Computed values

We ran DFT-r2SCAN on the (110) surface plane of zinc-blende magnesium selenide in F-43m, no. 216 and found that its VBM depth below vacuum (semi-local functional) is 6.57 eV and its electron affinity at the semilocal level is 3.26 eV. We ran r2SCANh on Sc24In7SbS48 in R3 and found that its formation energy per atom is -1.8 eV atom⁻¹. When the (041) surface plane of LaGe (lanthanum monogermanide) in Cmcm, no. 63 is calculated with DFT-r2SCAN, the work function φ is 2.1 eV. When Rb2Se2 in P-62m, no. 189 is calculated with DFT-HSE06, the theoretical band-gap energy is 1.9 eV. We ran r2SCAN+rVV10 on BaGaGe in P6_3/mmc, no. 194 and found that its ρ_calc is 5.65 g cm⁻³, its energy relative to the most stable decomposition products is -10 meV/atom, its E_coh is 3.77 eV atom⁻¹ and its DOS at the Fermi level is 0.45 per eV per atom. When Bi4S3Te3 in Cm, no. 8 is calculated with optB86b-vdW, the ρ_calc is 7.18 g cm⁻³ and the energy relative to the most stable decomposition products is 11 meV/atom. When Bi2Pd3S2 in I2_13, no. 199 is calculated with r2SCAN+rVV10, the ρ_calc is 9.20 g cm⁻³, the energy relative to the most stable decomposition products is 1 meV/atom, the E_coh is 3.91 eV atom⁻¹ and the DOS at the Fermi level is 0.21 per eV per atom. We ran r2SCAN+rVV10 on CrSe3Si in R-3, no. 148 and found that its G is 22 GPa and its tensile modulus is 56 GPa. When the (10-17) surface plane of AgSnSe2 (silver tin diselenide) in R-3m, no. 166 is calculated with RPBE, the surface energy γ is 0.2 J/m². We ran DFT-PBEsol on Fe2P-type GePd2 and found that its ρ_calc is 10.75 g cm⁻³, its energy relative to the most stable decomposition products is -67 meV/atom and its DOS at the Fermi level is 0.22 per eV per atom. As measured, GePd2 (P-62m) has a density of 10.69 g/cm³ (Fe2P type, X-ray density). We ran DFT-PBEsol on BiSn2Sr5 in I4/mcm, no. 140 and found that its ρ_calc is 5.05 g cm⁻³, its energy relative to the most stable decomposition products is -3 meV/atom and its DOS at the Fermi level is 0.36 per eV per atom. We ran DFT-HSE06 on AuIn3O6 in C2/m, no. 12 and found that its total magnetic moment per atom is 0.0 Bohr magnetons per atom. When a dilute Ru solute in Co7Ni in Fm-3m is calculated with DFT-r2SCAN, the solution energy of Ru relative to its pure element is 0.53 eV, the enthalpy of solution of Ru at saturation is 0.53 eV and the Ru-induced volume change per dopant atom is 4.6 Å³. When MgO (magnesium oxide) is calculated with r2SCAN+U, the ρ_calc is 3.60 g cm⁻³ and the energy relative to the most stable decomposition products is -1570 meV/atom. Experiment gives MgO (Fm-3m) a density of 3.58 g/cm³ (magnesia). We ran DFT-r2SCAN on the (100) surface plane of Ga7O16Sr6 in I-43d, no. 220 and found that its r2SCAN molecular adsorption energy of CH4 is -0.27 eV. When Ge2Ta3 in P4/mbm, no. 127 is calculated with DFT-PBEsol, the bulk modulus K is 206 GPa. We ran DFT-r2SCAN on the (001) surface plane of Ag2HgS3SeSi in Cm, no. 8 (remark: may be polar) and found that its surface energy γ is 0.9 J/m². When As4Si2Sr3 in C2/c, no. 15 is calculated with DFT-HSE06, the mean atomic volume is 27 Å3/atom. When it is measured, the volume is 26.78 Å³/atom (diffraction). We ran DFT-r2SCAN on Cu3Sr2 in Cmce, no. 64 (spin polarisation off) and found that its formation energy per atom is 0.0 eV atom⁻¹. We ran DFT-r2SCAN on CdSn3Zr2 in Pmma, no. 51 (spin polarisation off) and found that its mean atomic volume is 23 Å3/atom. When GaHgSbTe in Pmn2_1, no. 31 is calculated with r2SCAN+rVV10, the bulk modulus K is 45 GPa. When O7Sr3Zr2 in I4/mmm, no. 139 is calculated with a calculation of effective masses (r2SCAN on HSE06's structure, without spin-orbit coupling), the abs(Ev↑ − Ev↓) is 0.00 eV. We ran DFT-r2SCAN on the (10-11) surface plane of Ge2PdRb6 in R-3m, no. 166 (remark: perhaps lowered by a distortion) and found that its surface energy γ is 0.2 J/m². When Cu2SnTe3 in Cc, no. 9 is calculated with r2SCAN+rVV10, the mean atomic volume is 28 Å3/atom.